TPSS run on CuInO2 (R3m), at 1.5 GPa finished: calculated band gap = 0.00 eV
PBE+SOC run on diantimony tritelluride (Sb2Te3), two-dimensional (2D) nanosheet finished: electron affinity χ = 4.61 eV
PBEsol run on HfTiSi4 (Amm2), ε_[100] = +1%, uniaxial finished: distance from Hf to its farthest first-shell neighbor = 2.950 Å, average transverse strain = -0.284 %
PBEsol run on PtPdNi2Si4 (Pm) finished: ΔHf = -0.64 eV/atom
SevenNet-0 (machine-learned potential) run on cubic lanthanum scandium oxide finished: cell volume per atom = 13.6 Å³/atom; vs expt.: LaScO3 (Pnma): volume 13.31 Å³/atom (diffraction)
GFN1-xTB (tight binding) run on Ti4CN3 (Cmmm), -2% (001) biaxial strain finished: cell volume per atom = 9.2 Å³/atom
r²SCAN run on VW2MoSi8 (P2/m) finished: a = 4.505 Å, unit-cell parameter b = 4.508 Å, unit-cell parameter c = 7.811 Å, mass per unit volume = 7.738 g/cm^3, average nearest-neighbor distance = 2.565 Å, conventional unit cell angle β = 90.08 deg
PBE run on 1T-rhodium ditelluride (P-3m1), under biaxial strain of +2.4% in the (0001) plane, other dimensions fixed finished: lowest Γ-point phonon frequency excluding acoustic modes (imaginary reported as negative) = 98.40 cm⁻¹